When In2Ga2Sb3As (space group Pmm2) is calculated with PBEsol, the calculated E_gap is 0.00 eV. We ran PBE on Ga₄Al₂P₅As (space group Pmm2, #25) and found that its calculated E_gap is 1.53 eV. We ran HSE06@PBE on H₂SeO₃ (space group P1, #1) and found that its calculated E_gap is 6.02 eV. We ran PBEsol on InGa₂AlO₆ (space group R3, #146) and found that its calculated E_gap is 2.36 eV. We ran WC on Ag₄AuCuSn₂ (space group Amm2, #38) and found that its calculated E_gap is 0.00 eV. When BaTeO₃ (space group P2₁/m, #11) is calculated with r2SCANh, the calculated E_gap is 3.62 eV. Measurements on it find an optical gap of 3.8 eV (from a Tauc plot for direct transitions, at an unstated temperature, by diffuse reflectance, on a powder). When LiCu3Ru2S6 (space group C2/m) is calculated with PBE, the calculated E_gap is 0.00 eV. When ordered Ga₀.₄Al₀.₆P (space group I4̄m2, #119) (under 4.5 GPa pressure) is calculated with HSE06, the calculated E_gap is 2.19 eV. When LuScSi2O7 (space group C2) (+3.6% biaxial strain in the (100) plane) is calculated with HSEsol, the calculated E_gap is 6.45 eV. When La₃ReO₈ (space group Cmcm, #63) (under +3.38% shear between [010] and [100]) is calculated with HSE06@PBE, the calculated E_gap is 3.40 eV. We ran PBE on AuMnAs (space group P4/nmm, #129) (remark: not the ground state) and found that its calculated E_gap is 0.00 eV. We ran LDA on TiTa₃C₄ (space group Pmmm, #47) (lattice parameters set to ZrTa₃C₄ values) and found that its calculated E_gap is 0.00 eV. We ran rVV10 on AlB₃P₄ (space group Amm2, #38) and found that its calculated E_gap is 0.43 eV. When HfSi₂O₆ (space group C222, #21) (-2.4% isotropic strain within the (100) plane) is calculated with r2SCAN, the calculated E_gap is 5.45 eV. We ran HSE06 on LaTaO4 (space group P-4m2) and found that its calculated E_gap is 3.52 eV. When Sc2AsPO8 (space group I-4m2) (+1.5% biaxial strain in the (001) plane, other dimensions held) is calculated with PBEsol, the calculated E_gap is 3.94 eV. When InScO₃ (space group P6₃/mmc, #194) (+1% isotropic strain within the (0001) plane) is calculated with r2SCAN0, the calculated E_gap is 4.95 eV. When Zr₂InC MAX phase (space group P6₃/mmc, #194) (+3% (0001) biaxial strain, out-of-plane dimension fixed) is calculated with PBEsol, the calculated E_gap is 0.00 eV. When HgCdSnSe2S2 (space group C2) is calculated with PBE, the calculated E_gap is 0.88 eV. We ran PBEsol on WMo₃Se₂Te₆ (space group P3m1, #156) (+4.5% isotropic strain within the (0001) plane) and found that its calculated E_gap is 0.00 eV. We ran PBE on a two-dimensional structure of NiO (-2% in-plane biaxial strain) and found that its calculated E_gap is 0.00 eV. We ran HSE06 on LiCuS2 (space group Pnnm) and found that its calculated E_gap is 0.92 eV. When CrZrCN (space group R3m, #160) is calculated with r2SCAN (remark: not the ground state), the calculated E_gap is 0.00 eV. When Ge3SiO8 (space group P2) (-0.75% biaxial strain in the (100) plane) is calculated with HSE06@PBE, the calculated E_gap is 4.59 eV.